crystal, symmetry, system, method, remark, result, experimental value
CsCl-type NiAl, -, ε_biax = +1.5% in the (111) plane, PBE, -, mean atomic volume 12.4 Å3/atom, unstrained NiAl (Pm-3m): volume = 11.96 Å³/atom (diffraction)
ZrTa2Mn3Si6, Immm, -, PBE, -, E_form -0.57 eV atom⁻¹, -
rutile WO2, P42/mnm, -, PBEsol, -, density of states within about 0.2 eV of the Fermi energy 0.276 states/eV per atom, -
Zr3VO8, Pm-3m, -, PBEsol, -, magnetic moment 0.08 μB per atom, -
Al3GaP4, Cm, +1.2% uniaxial deformation along [010], PBEsol, -, computed energy band gap 1.48 eV, -
Ba2CuB2O6, R-3m, 12 GPa, PBE, -, density of states within about 0.4 eV of the Fermi energy 0.208 states/eV per atom; spin polarization ratio near the Fermi energy -81.86 %; largest atomic spin magnetic moment 0.664 Bohr magnetons, -
SrAs2O6, P-31m, -, PBE, -, mass density 4.734 g cm⁻³; avg. NN distance r_NN 1.946 angstrom; lattice parameter a 4.954 angstrom; c 5.505 angstrom; Sr-site bond length averaged over the 6 nearest neighbours 2.545 angstrom, "a = 4.85, c = 5.41 Å (PbSb2O6 type)"
NaS, Fm-3m, -, PET-OMat-S (machine-learned potential), -, total-energy difference E − E_P63/mmc 507.0 meV/atom, -
HgZrN2, R-3m, -, PBE, doubtful: the gap is so narrow that the bands may be inverted, conduction-band effective mass 0.14 m₀, -
InGaAlSb3, P3m1, ε_biax = +0.5% in the (0001) plane, PBE0, -, computed energy band gap 0.00 eV, -
Fe7Co, Cmmm, -, PBEsol, -, magnetic moment 2.22 μB per atom, -
CrB, Cmcm, -1% uniaxial deformation along [010], r2SCAN, -, mean atomic volume 8.2 Å3/atom, unstrained CrB (Cmcm): volume = 8.50 Å³/atom (diffraction)
MnPtNi2, Pmm2, -, SevenNet-0 (machine-learned potential), without LO-TO splitting, highest-frequency Γ mode without LO–TO splitting 227 1/cm, -
ε-FeSi, P213, -, HSE03, "doubtful: the step to a band edge, which was taken from another method's bands, may not hold here", computed energy band gap 1.11 eV, "band gap = 0.06 eV (cubic, single crystal, electrical resistivity)"
Si2GeSn, P3m1, ε_biax = +2% in the (0001) plane, GFN1-xTB (tight binding), -, mean atomic volume 25.8 Å3/atom, -
V3C2F, P-4m2, -, PBE, -, mean atomic volume 10.4 Å3/atom, -
GaAl2As3, P3m1, -, PBEsol, -, computed E_g (direct) 1.055 eV, -
Ru6PdNiSi4, Pm, ε_biax = -2.25% in the (001) plane, MACE-MPA-0 (machine-learned potential), -, E(ε) − E(0) 13.10 meV/atom; average in-plane stress (tensile positive) -7.399 GPa, -
HfNi2Si2, I4/mmm, ε_biax = +2.4% in the (001) plane, PBE+SOC, -, density of states within about 0.2 eV of the Fermi energy 0.494 states/eV per atom, -
WMo2Si6, C222, -3% uniaxial deformation along [010], PBE, -, computed energy band gap 0.00 eV, -
LiInAuSn, F-43m, -, PBEsol, -, mean atomic volume 19.9 Å3/atom, -
HfNb2N3, P4/mmm, -, PET-OMat-S (machine-learned potential), -, mean atomic volume 11.3 Å3/atom, -
HfSi5C6, P3m1, -, PET-OMAD-S+D3(BJ) (machine-learned potential), without LO-TO splitting, highest-frequency Γ mode without LO–TO splitting 901 1/cm, -
BaTeSe, Fmmm, ε_biax = -1% in the (010) plane, PET-OMat-S (machine-learned potential), -, mean atomic volume 35.9 Å3/atom, -